crystal; space group; system; method; remark; result; expt.
cubic lanthanum oxide fluoride; F-43m; -; HSE06; -; volume 15.7 Å³/atom; LaOF (R-3m): volume 15.96 Å³/atom (diffraction)
barium strontium oxide (BaSr2O3); P-3m1; (10-11) facet; r2SCAN; -; surface energy 0.70 J/m2; -
Mn2TeO6; P4_2/mnm; -; r2SCAN; -; bulk modulus 178 GPa; -
L12 Pt3Cd; -; -; r2SCAN; -; "density 18.05 g/cm³; energy above competing phases -1 meV/atom; cohesive energy 4.75 eV/atom; states at Fermi level 1.03 per eV per atom"; -
Na2ZnS2; Ibam; -; r2SCAN; -; "density 2.80 g/cm³; energy above competing phases 10 meV/atom; cohesive energy 3.08 eV/atom"; -
SrCd4Sn2 intermetallic; Cmmm; (041) facet; RPBE; relaxed again to a volume 9% larger than its try's; adsorption energy of C by RPBE 4.07 eV; -
lutetium nickel germanide (LuNi2Ge2); I4/mmm; (103) facet, no spin; r2SCAN; -; surface energy 1.18 J/m2; -
Ca2Pd5Cu5 intermetallic; Pmmm; -; r2SCAN; -; magnetic moment 0.00 μB/atom; -